First-principles data

compound; symmetry; case; experiment; functional; remark; result
monoclinic ordered CuIn0.5Ga0.5O2; C2/m, no. 12; -; -; PBE0; -; computed energy gap 2.63 eV
orthorhombic ordered Cd0.75Hg0.25Se0.5Te0.5; Pmm2, no. 25; under biaxial strain of -3% in the (001) plane, other dimensions fixed; -; MACE-MPA-0 (machine-learned potential); -; "strain energy 15.88 meV per atom; half-trace of the in-plane stress tensor (compression negative) -2.693 GPa"
rhombohedral Bi2Te3 (bismuth telluride); R-3m, no. 166; biaxial ε_∥ = -0.75%, (0001) plane; unstrained Bi2Te3 (R-3m): volume 33.87 Å³/atom (diffraction); DFT-LDA; -; atomic volume 32.9 Å³/atom
InBSb2; P3m1; at 3 GPa; -; DFT (PBEsol); -; volumetric strain -4.814 %
monoclinic YSc2InN4 (yttrium scandium indium nitride); P2/m, no. 10; +1.5% shear, axes [100] and [010]; -; DFT (PBEsol); -; "average nearest-neighbor distance 2.268 angstrom; minimum first-shell distance around N 2.232 angstrom; distance from N to its farthest first-shell neighbor 2.397 angstrom"
Ba2CuB6O12; R-3; -; -; DFT (PBE); -; maximum local spin moment 0.646 μ_B
GeSi3O8; P321; P321 order with 50% unlike pairs; -; DFT (PBE); -; atomic volume 16.7 Å³/atom
tetragonal intermetallic BaMnPb2; I4/mmm, no. 139; -; -; PET-OMat-S (machine-learned potential); not the ground state; E_form -0.08 eV atom⁻¹
orthorhombic Ge3 Mn1 S2 Se2; Imm2, no. 44; under biaxial strain of +3% in the (001) plane, other dimensions fixed; -; DFT (PBE); -; "average nearest-neighbor distance 2.608 angstrom; minimum first-shell distance around Mn 2.506 angstrom; distance from Mn to its farthest first-shell neighbor 2.852 angstrom"
body-centered cubic Au; -; -; -; PET-OMat-S (machine-learned potential); -; "elastic stiffness coefficient c11 139.2 GPa; elastic stiffness coefficient c12 140.6 GPa; elastic stiffness coefficient c44 44.52 GPa"
trigonal CuZn2O3 (copper zinc oxide); P3m1, no. 156; -; -; r2SCAN meta-GGA; -; maximum local spin moment 0.634 μ_B
orthorhombic intermetallic TiCoCu2; Pmmm, no. 47; +1.5% uniaxial strain parallel to [100]; -; DFT (PBE); -; "distance from Co to its farthest first-shell neighbor 2.632 angstrom; average lateral strain -0.470 %"